Benchmark for LiFe6Ge6 (P6/mmm)

Volume: calculated: DFT-r2SCAN 13.6 Å³/atom | measured: 13.64 Å³/atom (diffraction)
Density: calculated: DFT-r2SCAN 7.3 g/cm³ | measured: 7.21 g/cm³ (hexagonal, directly measured, not X-ray density)